Ag2AlBSe4 in I-4 by HSE (remark: doubtful: it includes the strain energy of another functional's geometry) -> E_f -0.46 eV/atom
AgS2Y in P2/m by HSE06+BSE -> refractive index at λ = 589 nm from the Bethe–Salpeter equation 2.819
IrSr2Zn in Cm by GGA-PBEsol -> V/N 31.6 Å3/atom
Cd5MgS4Te2 in Cm by mBEEF -> me* 0.17 m_0
InNaSe2 in R-3m by HSEsol -> calculated energy band gap 1.80 eV
Al2As3In2Sb in P-4m2, under uniaxial strain of -0.75% in the [001] direction by GGA-PBEsol -> ΔE vs. the undeformed cell 0.234 meV/atom, uniaxial stress (tension positive) -0.368 GPa
KSrBiBr6 in P312 by CAM-B3LYP -> calculated energy band gap 7.10 eV
Ga3InO8Zn2 in R-3m by DFT-LDA (remark: doubtful: it includes the strain energy of another functional's geometry) -> E_f -2.17 eV/atom
Bi2HfO6Sr in R3 by HSE12 -> calculated energy band gap 4.66 eV
hcp Pd in P63/mmc by EAM (force field) -> V/N 14.8 Å3/atom; vs observed: Pd (Fm-3m): volume 14.71 Å³/atom (diffraction)
CdCsP in P-6m2 by PET-OMAD-S (machine-learned potential) -> E_f -0.34 eV/atom
CdMg3O4 in Imm2, fixed Mg3ZnO4 cell by RS-DDH -> calculated energy band gap 4.65 eV
half-Heusler FeSbTa, +1.6% equibiaxial strain in (111) by MS1 -> V/N 17.3 Å3/atom
CHf3N3Zr in P4/mmm by BEEF-vdW -> E_f -1.53 eV/atom
HgSeTeZn in I212121, external pressure of 8 GPa by HSE -> calculated minimum direct energy gap 1.160 eV
Cu3Hg2Pt in P-3m1 by r2SCAN+SOC -> V/N 15.0 Å3/atom